Simulation summary

VSiC2 [P3m1], +0.5% uniaxial strain along [11-20] by r²SCAN -> average volume per atom 10.9 A^3/atom
trigonal CVMo [P3m1, No. 156] by r²SCAN -> average volume per atom 11.7 A^3/atom
monoclinic PbMg2ZnSe4 [Pm, No. 6] by PBEsol -> average volume per atom 27.6 A^3/atom
chalcopyrite AgGaTe2, at 1 GPa by PBEsol -> average volume per atom 29.2 A^3/atom [measured: AgGaTe2 (I-42d) at ambient pressure: volume 29.51 Å³/atom (diffraction)]
CoNi3Si8 [Cmmm] by vdW-DF -> average volume per atom 14.0 A^3/atom
monoclinic RbVP2O8 [C2/m, No. 12] by PET-OMAD-S (machine-learned potential) -> average volume per atom 14.7 A^3/atom [measured: RbVP2O8 (P21/c): volume 14.31 Å³/atom (diffraction)]
rhombohedral AgNi7 [R-3m, No. 166] by PBEsol -> average volume per atom 11.2 A^3/atom
tetragonal IrAl8 [I4/mmm, No. 139], at 20 GPa by mBEEF -> average volume per atom 13.3 A^3/atom
orthorhombic TiTaIrNi5 [Pmm2, No. 25] by PBEsol -> average volume per atom 12.1 A^3/atom
cubic Cs2TlRhCl6 [Fm-3m, No. 225] by PET-OMAD-S+D3(BJ) (machine-learned potential) -> average volume per atom 27.8 A^3/atom
monoclinic C4H7I2NS2 [Cc, No. 9] by PBEsol -> average volume per atom 15.5 A^3/atom [measured: volume 15.58 Å³/atom (293 K, diffraction)]
chalcostibite CuSbS2 by HSE06 -> average volume per atom 21.0 A^3/atom [measured: volume 20.69 Å³/atom (diffraction)]
Nb3Mo2CrC2N4 [Cm] by HSE06 -> average volume per atom 10.1 A^3/atom
trigonal VPt3Se4Te4 [P3m1, No. 156], spins alternating (0001) planes by r²SCAN+D3(BJ) -> average volume per atom 22.9 A^3/atom
monoclinic Sn2Cd2Se3Te [C2/m, No. 12], at 0.5 GPa by r²SCAN -> average volume per atom 26.2 A^3/atom
tetragonal Cs2GeCl5Br [I4mm, No. 107] by r²SCAN -> average volume per atom 31.4 A^3/atom